* Fe₂CoNi in Pmmm: r²SCAN ΔHf -0.1 eV atom⁻¹
* BeCdAs4 in Pc: r²SCAN+rVV10 ΔHf -0.1 eV atom⁻¹
* beta″-MgAl₃: r²SCAN ΔHf 0.0 eV atom⁻¹
* CaTaN₂ in Fd3̄m: r²SCAN ΔHf -1.4 eV atom⁻¹; vs lab value: CaTaN2 (R-3m): formation enthalpy = -643.7 kJ/mol, or -1.668 eV/atom (powder, high-temperature oxide melt drop solution calorimetry)